Benchmark for Cs5Sb8 (P21/c)

Volume: calculated: r2SCAN+rVV10 43.84 Å³/atom | expt.: 43.21 Å³/atom (diffraction)